Simulation summary

Within HSEsol, MnCoGe (Pnma) is found to have a DOS near E_F (about ±0.4 eV) of 0.300 states/eV per atom, a spin polarization around the Fermi energy of 4.09 % and a largest local magnetic moment (spin contribution) of 3.844 μB. Experimentally, MnCoGe (Pnma) has an ordered moment of 3.54 μB (for Mn, 1.2 K, neutron powder diffraction). Within PBEsol, N_B (site 2 of 3) in orthorhombic HfFeB₄ (#65) (sublattice concentration 1/16) is found to have a DOS near E_F (about ±0.4 eV) of 0.372 states/eV per atom. Within PBEsol, Sc_Sn[0] in trigonal Sc₃Pt₂Sn₃ (#157) (periodic cell with 24 atoms) is found to have a DOS near E_F (about ±0.4 eV) of 0.512 states/eV per atom. Within PBEsol, M-type GdTaO₄ is found to have an a of 6.993 Å, a b-axis length of 11.01 Å, a unit-cell parameter c of 5.063 Å, a ρ of 8.963 g/cm3, an average nearest-neighbour interatomic distance of 1.967 Å and a ∠(a, c) of the conventional cell of 130.1 deg. As measured, GdTaO4 (C2/c) has b = 11.07 Å (on the paper's own axes). S_Sn[0] in trigonal TiSnS₂Se₂ (#164) (54-atom simulation cell, with respect to the elemental phases) was studied in LDA (remark: doubtful: it includes the strain energy of another functional's geometry), where its formation enthalpy equals 1.46 eV. In_Pb in triclinic PbCdSn₂Se₄ (#2) (sublattice concentration 1/4) was studied in PBEsol, where its ΔE_sub equals 0.30 eV. Within r²SCAN+D3(BJ)-ATM, YInV2O8 (I-4m2) is found to have a heat of formation of -2.76 eV per atom. Within r²SCAN, Al_Ni (site 3 of 5) in orthorhombic Ni₇Cu₅ (#25) (sublattice concentration 1/21) is found to have an a of 2.485 Å, a b-axis length of 7.491 Å, a unit-cell parameter c of 7.044 Å, a ⟨d⟩ from the doped site to its 12 NNs of 2.511 Å and a ΔV_atom/V_atom of 0.605 %. Within PBEsol, hexagonal V₄C₂PS (#187) is found to have an elastic tensor component C33 of 372.2 GPa, an elastic tensor component C44 of 185.9 GPa, a ν_VRH of 0.245, a longitudinal wave velocity of the polycrystalline aggregate of 8.711 km s⁻¹, a shear sound speed (polycrystalline) of 5.061 km s⁻¹ and a Debye temperature Θ_D from the average sound velocity of 755.6 K. Within HSE12, orthorhombic LaY₃In₂(110) surface (#26) (4.7 Å thick) (remark: doubtful: it includes the strain energy of another functional's geometry) is found to have a γ_surf of 1.12 J/m². rhombohedral Sc₃In₂Al₂N₇ (#160) was studied in HSE06, where its computed widest band gap in the vicinity of the Fermi level equals 2.031 eV and its computed energy separation between the highest filled and lowest empty states equals 2.031 eV. Within r²SCAN+rVV10+SOC, tetragonal LaCuAuGe₂(100) surface (#119) (8.5 Å thick) is found to have a γ_surf of 1.46 J/m². Within HSE06+D3(BJ), Ge substituting for Sn (site 2 of 4) in Sn2S3Te (Pm) (1 in 8) is found to have a DOS near E_F (about ±0.4 eV) of 0.118 states/eV per atom. Bᵢ[0] in tetragonal ScZnGa₅ (#123) (periodic cell with 28 atoms) was studied in r²SCAN, where its DOS near E_F (about ±0.4 eV) equals 0.334 states/eV per atom. Pd9AgZn2 (P4/mmm) was studied in r²SCAN, where its a equals 3.920 Å and its unit-cell parameter c equals 11.56 Å. A (100)-oriented film of TiNiSi₂ (thickness: approx. 11 Å, indexing: ordered cell, substitution: Hf for outermost Ti) was studied in HSE06, where its DOS near E_F (about ±0.2 eV) equals 0.448 states/eV per atom. Within SevenNet-l3i5 (machine-learned potential), orthorhombic Ni₄Pd₃Al (#69) is found to have a volume of 13.0 A^3/atom. Within PBEsol, tetragonal Mo₂Ni(101) surface (#140) (5.5 Å thick) is found to have a work function φ of 4.63 eV. Within HSE06, monoclinic Ta₃V₂C₅(100) surface (#12) (13.3 Å thick) is found to have a DOS near E_F (about ±0.2 eV) of 0.234 states/eV per atom. Within PBEsol, W_In in tetragonal AgInSe₂ (sublattice concentration 1/8) is found to have a ΔE_sub of 3.13 eV. A neutral In vacancy (site 1 of 5) in In5AlNP5 (Cm) (24-atom cell, from the pure elements) was studied in HSE06 (remark: doubtful: it includes the strain energy of another functional's geometry), where its formation enthalpy equals 4.56 eV. The (11-20) surface of MgScIr2Ga2 (P-3m1) (6.5 Å film) was studied in r²SCAN, where its γ_surf equals 1.67 J/m². monoclinic Ca₂Ni₂Ga₃(100) surface (#12) (4.5 Å thick) was studied in r²SCAN, where its work function φ equals 2.59 eV. Within r²SCAN+D3(BJ), a neutral Te vacancy in Zr2S3Te (C2/m) (36-atom cell, from the pure elements) is found to have a formation enthalpy of 2.48 eV.